Sr3Al2Si2 (Immm): calculated and measured properties

Volume
- expt.: 26.64 Å³/atom (diffraction)
- calculated, r2SCAN: 27.97 Å³/atom
- calculated, MACE-MPA-0 (machine-learned potential): 27.6 Å³/atom
- calculated, PET-OMat-S (machine-learned potential): 28.09 Å³/atom
- calculated, PBEsol: 27.04 Å³/atom
- calculated, PBE: 27.98 Å³/atom